Computed values

With PW91, we obtain for tetragonal Hf$_{2}$N$_{3}$Ti (space group #139) a DOS within ~0.4 eV of E$_{F}$ of 0.355 states/eV per atom.

Calculations on the (001) surface of SrHfO3 (space group Pnma) (11.5 Å film) with DFT (PBEsol) yield a calculated energy band gap of 3.79 eV. Measurements on SrHfO3 (Pnma) find a band gap of 6.1 eV (film, spectroscopic ellipsometry).

With DFT (PBEsol), we obtain for the $\mathrm{Cr_{Ni}}$ defect (site 3 of 3) in monoclinic Ni$_{3}$Pd$_{3}$Rb$_{4}$S$_{8}$ (space group #5) (on 1 of 6 sublattice sites) a total magnetic moment per cell of 4 μ_B and a maximum local spin moment of 3.449 μ_B.

Calculations on orthorhombic MnO$_{4}$V(100) surface (space group #65) (6.3 Å thick) with RPBE yield a calculated energy band gap of 0.00 eV.

Calculations on a sheet of Sb2SeTe2 (space group R3m) (2 layers) with PBE+D3(BJ) (remark: doubtful) yield an IP of 4.43 eV.

Calculations on monoclinic Co$_{3}$Ni$_{2}$ (space group #12) with MEAM (force field) (remark: without LO-TO splitting) yield a highest phonon wavenumber at q = 0 (without LO–TO splitting) of 307 cm^-1.

Calculations on a 2D sheet of germanium(II) sulfide with DFT (PBEsol) yield an electron affinity of 3.44 eV.

Calculations on a 2D sheet of orthorhombic tungsten telluride (space group #31) (1 monolayer) with rVV10 yield a WF of 4.48 eV. Experiment gives WTe2 (Pmn21) a work function of 4.9 eV ((001) face, laser ARPES).

With DFT (LDA), we obtain for a 2D sheet of rhombohedral FeI$_{6}$Ti (space group #146) (2 layers thick) a maximum local spin moment of 3.348 μ_B.

Calculations on a 2D sheet of CdI2-type ferrous iodide (2 layers thick) with DFT (LDA) (remark: not the ground state) yield a net magnetic moment μ of 1.33 μB per atom.

With PBEsol+D3(BJ), we obtain for tetragonal CaLi$_{2}$Si(110) surface (space group #123) (7.5 Å thick) (remark: doubtful: it includes the strain energy of another functional's geometry) a surface energy per unit area of 0.71 J m⁻².

Calculations on NiCo2S4 (space group Fd-3m) with DFT (LDA) yield a formation energy of -0.73 eV atom⁻¹.